Calculated properties

wurtz-kesterite Li2ZnSnS4 / r²SCAN+rVV10 / V/N 21.1 Å^3/atom
Nb2RuH2 [I4/mmm] / DFT (PBE) / V/N 10.8 Å^3/atom
Rh2S3 [Pbcn] / DFT (r2SCAN) / V/N 15.8 Å^3/atom [expt.: volume 15.54 Å³/atom (diffraction)]
tetragonal Na5LiBi2 [P4/mmm] / r²SCAN+rVV10 / V/N 26.2 Å^3/atom
Y5Os4Si14 [P21/c] / DFT (r2SCAN) / V/N 17.6 Å^3/atom
Ba3W2O9 [Cm], no spin / DFT (r2SCAN) / V/N 14.3 Å^3/atom [expt.: Ba3W2O9 (R-3c): volume 14.77 Å³/atom (diffraction)]
monoclinic IrP [P21/c] / DFT (PBEsol) / V/N 14.3 Å^3/atom
tetragonal Ti2TcRu [P4/mmm] / DFT (r2SCAN) / V/N 14.6 Å^3/atom
Hg3GeS2F6 [P-3m1] / r²SCAN+D4 / V/N 18.2 Å^3/atom
orthorhombic LaSb2Te [Cmcm] / r²SCAN+rVV10 / V/N 31.5 Å^3/atom
monoclinic CaBeB2O5 [C2] / r²SCAN+rVV10 / V/N 9.6 Å^3/atom [expt.: CaBeB2O5 (P21/c): volume 9.16 Å³/atom (diffraction)]
rhombohedral Ca3Y5As4 [R-3m] / DFT (r2SCAN) / V/N 31.1 Å^3/atom